At the DFT-HSE06 level, CsMg<sub>4</sub>PAs<sub>2</sub> (P4/mmm, tetragonal) shows a theoretical smallest direct gap of 1.998 eV.
At the rVV10 level, WMo<sub>3</sub>S<sub>6</sub>Te<sub>2</sub> (P3m1, trigonal) (biaxially strained by +2.4% in the (0001) plane) (remark: doubtful: the gap is so narrow that the bands may be crossed or inverted) shows a theoretical smallest direct gap of 0.955 eV.
According to DFT-HSE06, hexagonal Al<sub>4</sub>SiC<sub>4</sub> has a theoretical smallest direct gap of 2.669 eV. In experiments on it, the smallest direct gap is 3.2 eV (hexagonal wurtzite-type Al4SiC4, phase modulated spectroscopic ellipsometry).
At the RS-DDH level, La<sub>2</sub>S<sub>3</sub> (R-3, rhombohedral) (using the Lu<sub>2</sub>S<sub>3</sub> cell parameters) shows a theoretical smallest direct gap of 3.133 eV. In experiments on unstrained La2S3 (γ, Th3P4-defect structure, I-43d), the optical gap is 2.9 eV.
At the DFT-HSE06 level, Ag2ZnSiTe4 (I-4, No. 82) (cell parameters taken from Ag2ZnTiTe4) shows a theoretical smallest direct gap of 1.469 eV.
At the GLLB-SC level, ordered Sc<sub>0.5</sub>Al<sub>0.5</sub>N (P4/mmm, tetragonal) shows a theoretical smallest direct gap of 2.283 eV.
At the DFT-HSE06 level, Cs<sub>2</sub>TeN<sub>2</sub> (R-3m, rhombohedral) shows a theoretical smallest direct gap of 2.437 eV.
At the DFT-HSE06 level, Mg<sub>2</sub>ZnO<sub>3</sub> (Immm, orthorhombic) (+0.8% [001] uniaxial strain) shows a theoretical smallest direct gap of 5.277 eV.
According to WC, BaMg<sub>2</sub>AsBi (P3m1, trigonal) has a theoretical smallest direct gap of 0.484 eV.
According to HSE06+D3, InSe (C2/m, monoclinic) has a theoretical smallest direct gap of 2.026 eV. Experiment gives InSe (rhombohedral, R3m) a smallest direct gap of 1.35 eV.
According to GW (G0W0 from r²SCAN), Ag<sub>2</sub>YBiTe<sub>4</sub> (P2/m, monoclinic) (using the Na<sub>2</sub>YBiTe<sub>4</sub> cell parameters) has a theoretical smallest direct gap of 1.121 eV.
At the HISS level, AlGe<sub>2</sub>Sb (I-42d, tetragonal) shows a theoretical smallest direct gap of 1.157 eV and a hole mass (harmonic mean over directions) of 0.127 m_e.
At the r²SCAN0 level, Be<sub>2</sub>Zn<sub>3</sub>S<sub>4</sub>Se (I-4m2, tetragonal) shows a theoretical smallest direct gap of 4.897 eV.
According to DFT-HSE06, Ga2B4As3Sb3 (P3m1) has a theoretical smallest direct gap of 0.908 eV and a hole mass (harmonic mean over directions) of 0.217 m_e.
According to r²SCAN+D3(BJ)-ATM, MgZn<sub>2</sub>In<sub>2</sub>O<sub>6</sub> (R3m, rhombohedral) (using the CdZn<sub>2</sub>In<sub>2</sub>O<sub>6</sub> cell parameters) has a theoretical smallest direct gap of 1.160 eV.
At the DFT-HSE06 level, Mg3Zn2O5 (I4/mmm) shows a theoretical smallest direct gap of 4.883 eV.
At the mBEEF level, Pb<sub>5</sub>GeSe<sub>6</sub> (C2/m, monoclinic) shows a theoretical smallest direct gap of 0.628 eV.
According to r²SCAN+D3(BJ), zinc-blende GaN (F-43m, cubic) ((110) in-plane biaxial strain of -3%, no out-of-plane cell relaxation) has a theoretical smallest direct gap of 2.471 eV. In experiments on unstrained GaN (zincblende, F-43m), the band gap is 3.3 eV (direct).
At the AM05 level, ScInN2 (P3m1) (-1.5% uniaxial strain along [1-100]) shows a theoretical smallest direct gap of 1.462 eV.
According to GW (G0W0 from r²SCAN), ZrSiC2 (P3m1) (-1.2% biaxial strain in the (0001) plane) has a theoretical smallest direct gap of 0.989 eV.
According to DFT-PBEsol, B3AlN4 (Cm) has a theoretical smallest direct gap of 1.698 eV.
According to DFT-r2SCAN, NaBiTi<sub>2</sub>O<sub>6</sub> (Pmm2, orthorhombic) has a theoretical smallest direct gap of 3.446 eV. Measurements on Na0.5Bi0.5TiO3 (alloy, R3c) find an optical gap of 3.03 eV (ceramic, UV-visible).
At the DFT-HSE06 level, Sr<sub>2</sub>SiO<sub>4</sub> (Fddd, orthorhombic) shows a theoretical smallest direct gap of 5.926 eV, a shear modulus (Hill average) of 33.71 GPa, a Young's modulus (Hill average) of 89.90 GPa, a Poisson's ratio (Hill average) of 0.334, a longitudinal speed of sound in a polycrystal of 5.675 km/s and a transverse speed of sound in a polycrystal of 2.836 km/s.
According to HISS, KAg<sub>2</sub>SbSe<sub>4</sub> (I-42m, tetragonal) ((100) in-plane biaxial strain of +1%, no out-of-plane cell relaxation) has a theoretical smallest direct gap of 2.289 eV, an energy relative to the unstrained cell of 1.117 meV/atom and a mean in-plane stress, positive in tension of 0.592 GPa.
At the DFT (LDA) level, Ba<sub>2</sub>ScVO<sub>6</sub> (Fm-3m, cubic) shows a theoretical smallest direct gap of 1.445 eV.
According to SCAN0, InAl<sub>2</sub>NAs<sub>2</sub> (P3m1, trigonal) (biaxially strained by +1.5% in the (0001) plane) has a theoretical smallest direct gap of 1.010 eV, an energy relative to the unstrained cell of 4.792 meV/atom and a mean in-plane stress, positive in tension of 2.807 GPa.
At the TASK level, Sn2GeSTe2 (P3m1) (at 2 GPa) shows a theoretical smallest direct gap of 0.646 eV.
According to revM11, CsRbLa<sub>2</sub>O<sub>4</sub> (P-6m2, hexagonal) has a theoretical smallest direct gap of 9.714 eV.
According to DFT (LDA), NaAg<sub>4</sub>Cl<sub>5</sub> (I4/mmm, tetragonal) (-0.75% [001] uniaxial strain) has a theoretical smallest direct gap of 2.089 eV.
At the PBE0 level, TiPd<sub>2</sub>O<sub>6</sub> (P-31m, trigonal) shows a theoretical smallest direct gap of 3.124 eV.
According to DFT-PBEsol, YCd<sub>2</sub>SbO<sub>6</sub> (R3, rhombohedral) (using the YCd<sub>2</sub>BiO<sub>6</sub> cell parameters) has a theoretical smallest direct gap of 1.582 eV.
At the DFT-HSE06 level, BeZn<sub>3</sub>Te<sub>4</sub> (P-43m, cubic) (biaxially strained by +1.5% in the (111) plane) shows a theoretical smallest direct gap of 2.502 eV.